First-principles data

DFT-PBEsol run on B2NP (Pmn21), -1.5% uniaxial strain along [010] finished: mean atomic volume = 8 A^3/atom
DFT-HSE06 run on Pb2Ge3 (Imma), on the lattice of Sn2Ge3 finished: density of electronic states g(E) within roughly 0.2 eV on either side of the Fermi level = 0.125 states/eV per atom
DFT-r2SCAN run on MgZn2P2 (#164) finished: mean atomic volume = 17 A^3/atom
DFT-r2SCAN run on CaLaPTe (#160) finished: direction-averaged hole mass mh (harmonic mean) = 0.412 m₀, isotropic shear modulus μ (Hill approximation) = 33.70 GPa, E_VRH = 83.61 GPa, c11 = 99.58 GPa, c12 = 29.82 GPa
DFT-PBEsol run on LaGe2NbO8 (I-4m2) (remark: doubtful) finished: direction-averaged hole mass mh (harmonic mean) = 0.839 m₀
SOGGA run on Ca2IrZnC (#123) finished: lowest optical-branch frequency at the BZ center (negative for an imaginary mode) = -30.04 1/cm
DFT-HSE06 run on Ti2Ge (#139) finished: formation energy from the elements = -0.5 eV per atom
DFT-PBEsol run on Zr4RuCu (#65) finished: mean atomic volume = 19 A^3/atom
DFT-PBEsol run on ScCuOS (#166) finished: bulk modulus K = 137 GPa
rSCAN run on LaScS2 (#160) (remark: doubtful) finished: avg. Fermi velocity vF = 3.514 10⁵ m/s
DFT-r2SCAN run on Sc2Co3Ir3B4 (#65) finished: mean atomic volume = 12 A^3/atom
DFT-PBEsol run on ScAgS2 (P-421m) finished: lowest optical-branch frequency at the BZ center (negative for an imaginary mode) = 52.83 1/cm
DD-r2SCANH run on RbLiSnCl6 (P312), +1.6% biaxial strain in the (0001) plane, other dimensions held finished: calculated minimum direct band gap = 6.793 eV
DFT-r2SCAN run on RbTl2NbSe4 (I-42m), at 1 GPa finished: lowest optical-branch frequency at the BZ center (negative for an imaginary mode) = 25.32 1/cm
SevenNet-0 (machine-learned potential) run on NaCuHgHfSSe3 (#1) finished: formation energy from the elements = -0.7 eV per atom
DFT-HSE06 run on SnGe3S8 (P1) finished: highest phonon frequency at q = 0 for the cell used in the calculation = 442.8 1/cm, mixing energy relative to SnS2 and GeS2 in the P21 structure = -4.038 meV atom⁻¹
DFT (LDA) run on In2GaTe2Se (#164), +3% equibiaxial strain in (11-20) finished: mean atomic volume = 26 A^3/atom
DFT-PBEsol run on RbCO3 (#167), -3.6% equibiaxial strain in (11-20) finished: mean atomic volume = 19 A^3/atom; vs expt.: unstrained RbCO3 (P21/c): volume 15.37 Å³/atom (diffraction)
SevenNet-l3i5 (machine-learned potential) run on Sc2NbSi2 (#127) finished: c44 = 63.02 GPa, Poisson's ratio (Voigt–Reuss–Hill average) = 0.294, longitudinal wave velocity of the polycrystalline aggregate = 6.855 km s⁻¹, vt (polycrystal) = 3.703 km s⁻¹, Debye temperature ΘD from the average sound velocity = 467.2 K
DFT (LDA) run on rhombohedral S, at p = 1 GPa finished: mean atomic volume = 19 A^3/atom; vs expt.: S (R-3) at ambient pressure: volume 24.10 Å³/atom (diffraction)
DFT-r2SCAN run on Ga5AlN2Sb4 (P3m1) (remark: without LO-TO splitting) finished: ω_max(Γ) = 621 1/cm
DFT-PBEsol run on Pt2NiGa (P4/mmm), +4.5% shear strain between [001] and [100] finished: magnetization M = 0.1 μ_B/atom
DFT-HSE06 run on Co2NiAl (P4/mmm), -2% uniaxial strain along [110] finished: calculated band gap = 0.0 eV
PET-MAD-S 1.6 (machine-learned potential) run on Al5P2As3 (I-4m2), +1% biaxial strain in the (110) plane finished: elastic strain energy = 1.552 meV atom⁻¹, average in-plane stress (tensile positive) = 1.107 GPa
DFT (LDA) run on HgGaAlS3Se (#1) finished: direction-averaged hole mass mh (harmonic mean) = 0.356 m₀, isotropic shear modulus μ (Hill approximation) = 24.41 GPa, E_VRH = 62.19 GPa, Poisson's ratio (Voigt–Reuss–Hill average) = 0.274, longitudinal wave velocity of the polycrystalline aggregate = 3.932 km s⁻¹
DFT-HSE06 run on ordered BeS0.5Se0.5 (#122) finished: calculated band gap = 3.7 eV
DFT-PBEsol run on ordered Ta0.5Nb0.5Co5 (#12) finished: magnetization M = 0.8 μ_B/atom
PET-OMat-S (machine-learned potential) run on Mg2LaScMn4Al2 (#21) finished: formation energy from the elements = 0.1 eV per atom
DFT-r2SCAN run on ZrNiCuIn (F-43m) finished: mean atomic volume = 16 A^3/atom
DFT-HSE06 run on PdNi2Ga (#123) (remark: doubtful: it relaxed to a cell whose proportions differ from the given one's by over 8%; without LO-TO splitting) finished: ω_max(Γ) = 243 1/cm
PET-OMAD-S (machine-learned potential) run on GaAl4AsSb4 (#160) finished: lowest optical-branch frequency at the BZ center (negative for an imaginary mode) = 37.65 1/cm
r2SCAN+rVV10 run on VPtS3Te (#156) finished: formation energy from the elements = -0.7 eV per atom